C6H16CoN10O8 (P-1): theory against experiment

Volume
- calculated, PET-OMat-S+D3(BJ) (machine-learned potential): 8.673 Å³/atom
- calculated, rVV10: 8.587 Å³/atom
- calculated, r2SCAN+rVV10: 8.27 Å³/atom
- calculated, HSE06+D3: 8.543 Å³/atom
- calculated, r2SCAN+D3(BJ): 8.389 Å³/atom
- expt.: 8.76 Å³/atom (193 K, diffraction)